{"formula": "CaYPd6", "sg": "Pmma", "xc": "r²SCAN", "V/N [Å³/atom]": 17.1}
{"formula": "NpAs2", "sg": "P4/nmm", "xc": "r²SCAN", "V/N [Å³/atom]": 21.9, "experimental value": "volume = 20.95 Å³/atom (diffraction)"}
{"formula": "NaZr3P4", "sg": "R-3m", "xc": "r²SCAN", "V/N [Å³/atom]": 20.0}
{"formula": "RbI7", "sg": "Pc", "xc": "r2SCAN+rVV10", "V/N [Å³/atom]": 45.0}
{"formula": "RuIn2", "sg": "Fm-3m", "xc": "PBE", "V/N [Å³/atom]": 21.7}
{"formula": "Na2NiO2", "sg": "Cmc2_1", "xc": "r²SCAN", "V/N [Å³/atom]": 11.6, "experimental value": "volume = 11.84 Å³/atom (diffraction)"}
{"formula": "Li2Er8H8S9", "sg": "R-3m", "xc": "PBEsol", "V/N [Å³/atom]": 14.1}
{"formula": "NaLaPd2", "sg": "Fm-3m", "xc": "r²SCAN", "V/N [Å³/atom]": 22.0}
{"formula": "CdInIO6", "sg": "P321", "xc": "HSE06+D3", "V/N [Å³/atom]": 12.6}
{"formula": "β-GaAlO3", "xc": "r²SCAN", "V/N [Å³/atom]": 9.8}
{"formula": "La7Ni9", "sg": "Pm-3m", "xc": "r²SCAN", "V/N [Å³/atom]": 20.1}
{"formula": "CsCuO", "sg": "Cmcm", "xc": "r2SCAN+rVV10", "V/N [Å³/atom]": 25.2, "experimental value": "volume = 25.60 Å³/atom (diffraction)"}
{"formula": "Pb4Hf2Ta2O13", "sg": "Imm2", "xc": "r2SCAN+rVV10", "V/N [Å³/atom]": 14.4}
{"formula": "FeGe2", "sg": "I4/mcm", "xc": "PBE", "V/N [Å³/atom]": 14.4}
{"formula": "Y2Mo4Al3B6", "sg": "R-3m", "xc": "r2SCAN+rVV10", "V/N [Å³/atom]": 12.9}
{"formula": "EuSi2S2", "sg": "P-3m1", "xc": "r²SCAN", "V/N [Å³/atom]": 23.8}